First-principles data

[PBE+D3(BJ)] tetragonal ordered Cs0.5Rb0.5Cl(1 1 0) surface (#123), film thickness 10.1 Å: ionization energy = 5.8 eV
[DFT (PBE)] Mg2SnO4 (Pbam), (010) surface, 14.7 Å film: ionization energy = 6.8 eV
[HSE06@PBE] 2H-MoTe2 (#194), two-dimensional crystal, 3L: ionization energy = 4.9 eV; vs lab value: MoTe2 (P63/mmc): ionisation energy = 4.9 eV ((0001) face, photoemission)
[r²SCAN+D3(BJ)] 1T-SnS2, two-dimensional crystal, 4L: ionization energy = 6.9 eV; vs lab value: SnS2 (P-3m1): ionisation energy = 6.44 eV (single crystal, 300 K, slight surface contamination, possible band bending, XPS)
[HSE06@PBE] 2H-WS2, two-dimensional crystal, 1L: ionization energy = 5.9 eV; vs lab value: WS2 (R3m): ionisation energy = 5.74 eV (film, 1 layer)
[r2SCAN meta-GGA] Mo2W2S5Se3, iodine-on-selenium substitution (site 2 of 3) in a sheet, 16.7% I substitution (remark: doubtful): ionization energy = 4.2 eV
[r2SCAN meta-GGA] trigonal Mg3P2(11-20) surface (#164), film thickness 6.2 Å: ionization energy = 4.8 eV
[HSE06@PBE] trigonal MoSeTe (#164), two-dimensional crystal, 4L: ionization energy = 4.3 eV
[DFT (PBE)] Si2CN4 (Aea2), (100) surface, 11.0 Å film: ionization energy = 6.4 eV
[r2SCAN meta-GGA] 2H-WTe2, two-dimensional crystal, 2L: ionization energy = 4.8 eV
[DFT (PBE)] hexagonal PbS(10-10) surface (#186), film thickness 7.1 Å: ionization energy = 5.0 eV; vs lab value: PbS (Fm-3m): ionisation energy = 5 eV (photoemission threshold)
[vdW-DF-cx] β-TaNO (P21/c), (001) surface, 10.1 Å film: ionization energy = 6.8 eV
[optB88-vdW] tetragonal Bi2OS2 (#129), two-dimensional crystal, 2L: ionization energy = 5.3 eV
[DFT (PBEsol)] cubic InP(1 1 0) surface (#216), film thickness 6.2 Å: ionization energy = 5.2 eV; vs lab value: ionisation energy = 5.85 eV ((110) face, photoemission)
[HSE06 hybrid DFT] orthorhombic TaNaO3(0 0 1) surface (#62), film thickness 10.9 Å: ionization energy = 7.4 eV
[PBE0@PBE] ordered Hf0.75Zr0.25Se2, two-dimensional crystal: ionization energy = 6.4 eV